DFT results

Q: What does DFT-PBEsol give for Nb₆BiSb (space group No. 200)?
A: The volume per atom is 18.3 Å³ per atom.

Task: estimate the r2SCAN+D3(BJ)-ATM result for Hf₂SnSiO₈ (space group No. 119) ((100)-plane biaxial strain: +4.5%).
Answer: volume per atom 12.6 Å³ per atom

Q: What does DFT-PBEsol give for paraelectric SrBi₂Ta₂O₉ (space group No. 139) ((001)-plane biaxial strain: -1%)?
A: The volume per atom is 13.2 Å³ per atom.
As measured, unstrained SrBi2Ta2O9 (I4/mmm) has a volume of 13.85 Å³/atom (diffraction).

Q: What does DFT-PBEsol give for ilmenite-type MnTiO₃ (uniaxial [0001] strain of -1%)?
A: The volume per atom is 10.5 Å³ per atom.
Measurements on unstrained MnTiO3 (R-3) find a volume of 10.89 Å³/atom (diffraction).

Q: What does MACE-MPA-0 (machine-learned potential) give for cubic perovskite SrCoO3 (space group Pm-3m)?
A: The volume per atom is 11.7 Å³ per atom.
As measured, SrCoO3 (Pm-3m) has a volume of 11.23 Å³/atom (diffraction).

Task: estimate the DFT-r2SCAN result for W3Mo2N5 (space group Cm) (-1% biaxial strain in the (100) plane).
Answer: volume per atom 10.0 Å³ per atom

Q: What does PET-OMat-S (machine-learned potential) give for Mg₃Zn₂O₅ (space group No. 139) (under 20 GPa pressure)?
A: The volume per atom is 8.9 Å³ per atom.

Q: What does PET-OMat-S (machine-learned potential) give for Fe2GaN (space group P21)?
A: The volume per atom is 11.0 Å³ per atom.

Q: What does GFN1-xTB (tight binding) give for SiGe₇ (space group No. 8) (under 4 GPa pressure)?
A: The volume per atom is 22.9 Å³ per atom.

Q: What does DFT-PBEsol give for PbHgS₂ (space group No. 156)?
A: The volume per atom is 29.6 Å³ per atom.

Task: estimate the DFT (LDA) result for MnVAs₂Br₂ (space group No. 6) (remark: doubtful).
Answer: volume per atom 18.3 Å³ per atom

Task: estimate the DFT-r2SCAN result for SrHfPt₂Ga₂ (space group No. 44) (under 0.5 GPa pressure).
Answer: volume per atom 20.1 Å³ per atom

Task: estimate the AM05 result for La6CdInC2 (space group P4/mmm).
Answer: volume per atom 27.9 Å³ per atom

Task: estimate the DFT-PBE result for RuFe₃Si₄ (space group No. 146) ((0001)-plane biaxial strain: +0.5%).
Answer: volume per atom 11.7 Å³ per atom

Q: What does rev-vdW-DF2 give for GeBi2Se4 (space group R-3m)?
A: The volume per atom is 25.7 Å³ per atom.

Task: estimate the AM05 result for CaCd₂ (space group No. 139).
Answer: volume per atom 24.3 Å³ per atom

Q: What does PET-MAD-S 1.6 (machine-learned potential) give for CoNiB₂ (space group No. 38) ((001)-plane biaxial strain: -3%)?
A: The volume per atom is 7.4 Å³ per atom.

Task: estimate the DFT-PBEsol result for KGdCo₂O₆ (space group No. 123).
Answer: volume per atom 10.5 Å³ per atom

Q: What does EAM (force field) give for CoNiCu₂ (space group No. 25) (uniaxial [001] strain of +1.5%)?
A: The volume per atom is 11.6 Å³ per atom.

Task: estimate the revPBE+D3(BJ) result for GeHg₂SnO₅ (space group No. 156).
Answer: volume per atom 14.4 Å³ per atom

Task: estimate the DFT-PBE result for PbSiCSe (space group No. 160) (under 2 GPa pressure).
Answer: volume per atom 23.1 Å³ per atom

Task: estimate the DFT-PBE result for TaNbC2 (space group P-6m2).
Answer: volume per atom 13.2 Å³ per atom

Q: What does DFT-PBE give for Si₂GeSn (space group No. 156)?
A: The volume per atom is 24.7 Å³ per atom.

Task: estimate the MACE-MPA-0 (machine-learned potential) result for PbHfO₃ (space group No. 87).
Answer: volume per atom 17.7 Å³ per atom
Measurements on PbHfO3 (Pbam) find a volume of 14.10 Å³/atom (100 K, diffraction).

Task: estimate the DFT-PBEsol result for CdZnSeTe (space group No. 160).
Answer: volume per atom 22.5 Å³ per atom

Task: estimate the PET-MAD-S 1.6 (machine-learned potential) result for AgIn (space group P-6m2) (+2.25% uniaxial strain along [11-20]).
Answer: volume per atom 20.7 Å³ per atom

Task: estimate the MACE-MPA-0+D3(BJ) (machine-learned potential) result for In3P2As (space group P3m1) (P3m1 order with 33% unlike pairs).
Answer: volume per atom 26.8 Å³ per atom

Task: estimate the DFT-PBEsol result for GeSnO₄ (space group No. 113).
Answer: volume per atom 10.8 Å³ per atom

Task: estimate the PET-MAD-S 1.6 (machine-learned potential) result for Sr₂ZrHfO₆ (space group No. 38).
Answer: volume per atom 14.1 Å³ per atom

Q: What does DFT-PBEsol give for InAlAs2 (space group P4/mmm)?
A: The volume per atom is 20.5 Å³ per atom.

Q: What does DFT-PBEsol give for Ba₂TiSnO₆ (space group No. 38) (uniaxial [100] strain of +1.6%)?
A: The volume per atom is 13.5 Å³ per atom.

Task: estimate the PET-OMat-S (machine-learned potential) result for TiSi₇C₈ (space group No. 156) ((0001)-plane biaxial strain: -1.5%).
Answer: volume per atom 10.6 Å³ per atom